formula; symmetry; experiment; method; result
GdPd3; Pm-3m; a = 4.08 Å (diffraction); r²SCAN; a 4.116 Å
cubic barium zirconate; -; smallest direct gap 4.86 eV (cubic perovskite, UV-visible transmittance); r²SCAN; calculated minimum direct energy gap 3.95 eV
trigonal tellurium; -; volume 33.94 Å³/atom (diffraction); r²SCAN; mean atomic volume 36.4 Å^3/atom
Tl-2212 (Tl-2212); -; -; PBEsol; ΔH_f -1.58 eV atom⁻¹
γ′-Ni3Al; Pm-3m; saturation moment per atom 0.0575 μB (L12); PBEsol; magnetization M 0.17 μB per atom
orthorhombic Rb3Ti3O(PO4)3(P2O7); Pca2_1; -; r²SCAN; binding energy per atom relative to free atoms 5.65 eV atom⁻¹
orthorhombic CsGdCdSe3; Cmcm; volume 31.48 Å³/atom (153 K, diffraction); AM05; mean atomic volume 32.0 Å^3/atom
antifluorite sodium telluride; -; cohesive energy 2.52 eV per atom (heats of formation); r2SCAN+rVV10; binding energy per atom relative to free atoms 2.69 eV atom⁻¹
L12 Pd3Sn; Pm-3m; -; PET-OMat (a learned potential that was trained on PBE), at its own relaxed structure and not DFT's; ΔH_f -0.52 eV atom⁻¹
orthorhombic Pd(IO3)2 (palladium iodate); Pbca; -; MS2; calculated band gap 1.62 eV
rhombohedral AgTaO3 (silver tantalate); R3c; a = 5.528, c = 13.716 Å (diffraction); r2SCAN0; "a 5.506 Å; unit cell dimension c 13.679 Å"
rhombohedral cesium germanium bromide; R3m; a = 7.899, c = 9.998 Å (powder X-ray diffraction); rVV10; "a 7.885 Å; unit cell dimension c 9.825 Å"
kotoite (magnesium orthoborate); -; -; LDA; ΔH_f -2.97 eV atom⁻¹
hawleyite (cadmium sulfide); -; -; HSE06; "elastic constant C33 73.3 GPa; elastic constant C44 27.4 GPa; elastic constant C66 27.4 GPa"
η-carbide-type Ti4Ni2O; -; -; r²SCAN; binding energy per atom relative to free atoms 5.54 eV atom⁻¹
rhombohedral Cr2O3 (chromia); R-3c; bulk modulus 233.9 GPa (α-Al2O3 type (trigonal), single crystal, 293 K, adiabatic, Hill average, ultrasonic pulse); r2SCAN+rVV10; bulk modulus B 240 GPa